Simulation summary

Compound  Space group  System  Functional  Remark  Result  measured
PbHgS2  P4/mmm  on the lattice of PbCdS2  r2SCAN+SOC  -  density of states within about 0.2 eV of the Fermi level 0.212 states/eV per atom; mean Fermi velocity 7.169 10⁵ m/s  -
Fe<sub>3</sub>Ni<sub>5</sub>  P4/mmm  -  r²SCAN  -  density of states within about 0.2 eV of the Fermi level 0.617 states/eV per atom; spin polarisation near the Fermi level -53.73 %; largest spin moment on one atom 3.061 μB  -
FrAgSnCl<sub>2</sub>F<sub>4</sub>  C2  (001)-plane biaxial strain: -0.8%  PBEsol  -  energy relative to the unstrained cell 0.287 meV/atom; mean in-plane stress, positive in tension -0.251 GPa  -
MoCo5Si4  P4/mmm  -  PBEsol  -  magnetic moment 0.23 μB/atom  -
Sc<sub>3</sub>S  Cmcm  +3% uniaxial deformation along [010]  r²SCAN  -  longest distance from Sc to its first shell of neighbours 2.791 Å; mean transverse strain -0.610 %  -
Au<sub>3</sub>Al<sub>5</sub>  Pmmm  -  EAM (force field)  doubtful: the cell is unstable against strain in DFT  bulk modulus 98 GPa  -
rhombohedral LaAlO<sub>3</sub>  R-3c  -  PBEsol  -  lattice constant a 5.353 Å; lattice constant c 13.04 Å; density 6.583 g/cm³; mean distance to the nearest neighbour 2.016 Å  a = 5.386, c = 13.191 Å (diffraction), density 6.51 g/cm³ (pseudocubic perovskite, single crystal, 298 K)
Zr<sub>2</sub>VAl<sub>3</sub>  R-3m  (10-10)-layered antiferromagnetic order  LDA  -  density of states within about 0.4 eV of the Fermi level 0.899 states/eV per atom; largest spin moment on one atom 0.000 μB  -
TaVN  P4/nmm  -  HSE06  -  density of states within about 0.2 eV of the Fermi level 0.264 states/eV per atom  -
Ta3VAu2  P1  -  PET-MAD-S 1.6 (machine-learned potential)  -  volume 16.9 Å³/atom  -
NaHg<sub>2</sub>GaO<sub>4</sub>  I-42m  -  PBEsol  -  shear modulus (Hill average) 14.76 GPa; Young's modulus (Hill average) 41.68 GPa; elastic constant C11 110.5 GPa; elastic constant C12 76.11 GPa; elastic constant C13 77.29 GPa; elastic constant C33 74.35 GPa  -
In<sub>2</sub>AsP  P4/mmm  -  MACE-MPA-0 (machine-learned potential)  -  volume 22.2 Å³/atom  -
hexagonal CdTe  -  -  LDA  -  hole mass (harmonic mean over directions) 0.158 m_e  CdTe (zincblende, F-43m): hole mass 0.66 m_e
Pd2MnGa  Fm-3m  at 20 GPa  optB86b-vdW  -  magnetic moment 1.00 μB/atom  -
Ti<sub>2</sub>Nb<sub>3</sub>Ni<sub>5</sub>  P4/mmm  -  HSE06  -  theoretical band gap 0.00 eV  -
CsPbH  P2<sub>1</sub>/m  -  r²SCAN  -  transverse speed of sound in a polycrystal 0.968 km/s; elastic Debye temperature 97.49 K  -
Al<sub>6</sub>NP<sub>4</sub>As  P3m1  at 8 GPa  optB86b-vdW  -  onset of strong absorption (10 per μm) 3.406 eV; reflectance at 589 nm 27.81 %; refractive index at 589 nm 3.227; extinction coefficient at 589 nm 0.115; refractive index at 193 nm 1.698; extinction coefficient at 193 nm 2.805  -
MgMn<sub>2</sub>B<sub>2</sub>  I4/mmm  -  MACE-MPA-0 (machine-learned potential)  -  volume 10.5 Å³/atom  -
Mn3Fe2Pt  P3m1  -  PBEsol  not the ground state; doubtful  transverse speed of sound in a polycrystal 3.495 km/s; elastic Debye temperature 513.3 K  -
NaIn<sub>2</sub>LaP<sub>2</sub>  P-3m1  fixed NaLi<sub>2</sub>LaP<sub>2</sub> cell  vdW-DF2  -  density of states within about 0.2 eV of the Fermi level 0.341 states/eV per atom  -
Y3ScGa2Se6  Cm  -0.8% biaxial strain in the (100) plane  PET-OMAD-S (machine-learned potential)  -  volume 23.0 Å³/atom  -
Ag5Au3  Amm2  -  EAM (force field)  -  lowest optical phonon at the zone centre (negative if imaginary) 57.82 cm⁻¹  -
Cs2CaCd2Te4  C2/m  -  r²SCAN  -  theoretical smallest direct gap 2.010 eV  -
MgAu<sub>2</sub>CoC  P4/mmm  -  SevenNet-l3i5 (machine-learned potential)  -  lowest optical phonon at the zone centre (negative if imaginary) 16.95 cm⁻¹  -